Computed values

Compound	Symmetry	System	lab value	Functional	Remark	Result
EuMgZnAl	F-43m	at 1.5 GPa	-	LDA+U	-	softest optical mode frequency at q = 0 (negative if unstable) 121.9 cm-1
CaNi$_{2}$AgZn$_{2}$	P$\bar{3}$m1	in the CaAu$_{2}$AgZn$_{2}$ lattice	-	SevenNet-l3i5 (machine-learned potential)	-	softest optical mode frequency at q = 0 (negative if unstable) 42.87 cm-1
AgCu$_{5}$	P4/mmm	-	-	EAM (force field)	-	softest optical mode frequency at q = 0 (negative if unstable) 77.93 cm-1
Ga$_{5}$PAs$_{4}$	I$\bar{4}$	-	-	MACE-MPA-0 (machine-learned potential)	-	softest optical mode frequency at q = 0 (negative if unstable) 88.13 cm-1
Mg$_{6}$SSe$_{2}$Te$_{3}$	Pm	-	-	PBEsol	-	softest optical mode frequency at q = 0 (negative if unstable) 36.04 cm-1
La$_{2}$NiP$_{2}$	I4/mmm	(100)-plane biaxial strain: +3%, cell clamped out of plane	-	HSE06	-	softest optical mode frequency at q = 0 (negative if unstable) 66.70 cm-1
Hf2Zr2As	P-3m1	-	-	SevenNet-l3i5 (machine-learned potential)	-	softest optical mode frequency at q = 0 (negative if unstable) 67.69 cm-1
Sr2IrRhN2	Pmmm	-	-	HSE06	-	softest optical mode frequency at q = 0 (negative if unstable) 68.71 cm-1
YbRu$_{2}$P$_{2}$	I4/mmm	-	-	r²SCAN	-	softest optical mode frequency at q = 0 (negative if unstable) 103.7 cm-1
YLaSi$_{2}$	Amm2	-	-	HSE12	-	softest optical mode frequency at q = 0 (negative if unstable) 137.2 cm-1
Sn$_{4}$SiGe$_{5}$	Imm2	(010)-plane biaxial strain: -3%, cell clamped out of plane	-	r²SCAN	-	softest optical mode frequency at q = 0 (negative if unstable) 32.38 cm-1
AgI3	R-3m	-	-	GFN1-xTB (tight binding)	-	softest optical mode frequency at q = 0 (negative if unstable) 52.00 cm-1
CaMgIn	P4/nmm	-	-	HSE06	-	softest optical mode frequency at q = 0 (negative if unstable) 73.01 cm-1
ilmenite nickel titanium trioxide	-	-	-	HSE06	not the ground state	softest optical mode frequency at q = 0 (negative if unstable) 190.9 cm-1
chalcopyrite silver gallium disulfide	I$\bar{4}$2d	-	thermal conductivity = 0.015 W/(cm K) (chalcopyrite), thermal conductivity = 1.5 W/(m K) (in the basal plane, 293 K)	PBEsol	-	softest optical mode frequency at q = 0 (negative if unstable) 34.96 cm-1; isotropic average of the lattice thermal conductivity tensor at 300 K 1.708 W m-1 K-1; in-plane (⊥ c) lattice thermal conductivity at 300 K 1.790 W m-1 K-1
Pd$_{2}$Cd$_{5}$Au	Cmmm	-	-	PET-OMat-S (machine-learned potential)	doubtful: it relaxed to a cell whose proportions differ from the given one's by over 8%	softest optical mode frequency at q = 0 (negative if unstable) 40.70 cm-1
MgHg$_{3}$S$_{4}$	P$\bar{4}$m2	-	-	r²SCAN	-	softest optical mode frequency at q = 0 (negative if unstable) 18.97 cm-1
solid hydrogen peroxide (HO)	-	-	-	LDA	-	softest optical mode frequency at q = 0 (negative if unstable) 116.2 cm-1
Ga$_{2}$SnSiSe$_{2}$	R3m	-	-	rVV10	-	softest optical mode frequency at q = 0 (negative if unstable) 41.95 cm-1
NbFe$_{2}$	I4/mmm	-	-	PET-OMat-S (machine-learned potential)	-	softest optical mode frequency at q = 0 (negative if unstable) 179.8 cm-1
GaAl$_{2}$N$_{3}$	Imm2	at a pressure of 10 GPa	GaAl2N3 (alloy, P63mc): refractive index = 2.176 (film, in the basal plane, prism coupling at 632.8 nm)	PBEsol	-	softest optical mode frequency at q = 0 (negative if unstable) 210.0 cm-1; mean high-frequency relative permittivity 4.893; orientationally averaged refractive index in the long-wavelength limit 2.212
α-diarsenic tritelluride	-	under uniaxial strain of -3% in the [001] direction	-	SevenNet-l3i5+D3(BJ) (machine-learned potential)	-	softest optical mode frequency at q = 0 (negative if unstable) 36.88 cm-1
Be$_{5}$STe$_{4}$	R3m	biaxial ε$_{∥}$ = +1%, (10$\bar{1}$0) plane	-	PBEsol	-	softest optical mode frequency at q = 0 (negative if unstable) 47.66 cm-1
ScI3	R-3	+3% biaxial strain in the (0001) plane, other dimensions held	-	HSE06+D3	-	softest optical mode frequency at q = 0 (negative if unstable) 37.35 cm-1
InGaNAs	R3m	biaxial ε$_{∥}$ = -2%, (0001) plane	-	PBEsol	-	softest optical mode frequency at q = 0 (negative if unstable) 28.92 cm-1
RhPSe	P2$_{1}$3	at a pressure of 10 GPa	-	PET-OMat-S (machine-learned potential)	-	softest optical mode frequency at q = 0 (negative if unstable) 142.9 cm-1
Pt$_{2}$AuCu	P4/mmm	-	-	r²SCAN	-	softest optical mode frequency at q = 0 (negative if unstable) 95.39 cm-1
KTe (dipotassium ditelluride)	Pbam	(001)-plane biaxial strain: -2.4%, cell clamped out of plane	-	r²SCAN	-	softest optical mode frequency at q = 0 (negative if unstable) 27.00 cm-1
Sc$_{3}$Te$_{2}$Se	P$\bar{3}$m1	-	-	r²SCAN	-	softest optical mode frequency at q = 0 (negative if unstable) 95.35 cm-1
YLiS2	P2/m	-	-	PBEsol	-	softest optical mode frequency at q = 0 (negative if unstable) 96.77 cm-1; mean high-frequency relative permittivity 5.404; orientationally averaged refractive index in the long-wavelength limit 2.325
HfV$_{2}$S$_{4}$Se$_{2}$	P$\bar{3}$m1	in the TiV$_{2}$S$_{4}$Se$_{2}$ lattice	-	r2SCAN+rVV10	-	softest optical mode frequency at q = 0 (negative if unstable) 27.87 cm-1
Pt4Ta3Nb	I4/mmm	-	-	r²SCAN	-	softest optical mode frequency at q = 0 (negative if unstable) 73.25 cm-1